crystal & space group & system & theory & remark & mean atomic volume [Å³ per atom] & measured \\
\hline
orthorhombic ZnThN2 & #59 & - & rVV10+SOC & - & 15.9 & - \\
epsilon-InSe & #187 & uniaxial strain ∥ [0001]: +1.6% & HSE06+D3 & - & 30.5 & - \\
Pb4SSe2Te & P2/m & -0.8% biaxial strain in the (001) plane & HISS+SOC & - & 29.0 & - \\
tetragonal SrRhGa & #129 & - & DFT-r2SCAN & - & 23.9 & - \\
tetragonal MgYZn2Ga & #119 & - & DFT-PBEsol & - & 18.8 & - \\
cubic W3Zn & #223 & - & WC & - & 15.1 & - \\
rhombohedral Sc2ZnAl3 & #166 & - & DFT (LDA) & - & 16.6 & - \\
Mn3ZnS2Te2 & R3m & - & PET-OMat-S (machine-learned potential) & not the ground state & 26.1 & - \\
ZrSiO4 & I41/amd & +1% biaxial strain in the (110) plane & DFT-r2SCAN & - & 11.0 & unstrained ZrSiO4 (I41/amd): volume 10.90 Å³/atom (diffraction) \\
tetragonal Hg2SnSiAs4 & #82 & - & DFT-HSE06 & - & 26.2 & - \\
rock salt NbC & #225 & - & DFT (LDA) & - & 11.0 & volume 11.16 Å³/atom (diffraction) \\
rhombohedral Sc2S3 & #167 & (11-20) in-plane biaxial strain of +1.6% & r2SCAN+rVV10 & - & 21.3 & - \\
trigonal NaInSe2 & #164 & - & PET-OMat-S (machine-learned potential) & - & 25.1 & NaInSe2 (R-3m): volume 23.79 Å³/atom (diffraction) \\
monoclinic MgCu2InGaS5 & #8 & - & DFT-HSE06 & - & 20.7 & - \\
ScTiP2 & R-3m & - & DFT-HSE06 & - & 16.7 & - \\
hexagonal Sc4InB2S & #187 & - & DFT-PBEsol & - & 17.6 & - \\
orthorhombic Y2AlSi2 & #71 & - & DFT-r2SCAN & - & 20.4 & volume 20.17 Å³/atom (diffraction) \\
rhombohedral GeC & #166 & (10-10) in-plane biaxial strain of +3% & DFT-PBEsol & - & 12.9 & - \\
MoSi2-type AlAu2 & - & - & DFT-r2SCAN & - & 16.4 & - \\
trigonal GaAlP2 & #156 & uniaxial strain ∥ [11-20]: +3% & DFT-r2SCAN & - & 20.7 & - \\
rhombohedral In3GaAlAs5 & #160 & - & DFT-r2SCAN & - & 26.2 & - \\
wurtzite BeSe & P63mc & - & GFN1-xTB (tight binding) & - & 17.0 & - \\
tetragonal Hf2WPd & #123 & uniaxial strain ∥ [110]: +3% & BEEF-vdW & - & 18.8 & - \\
cubic Na2LiSb & #216 & - & MACE-MPA-0 (machine-learned potential) & - & 23.1 & - \\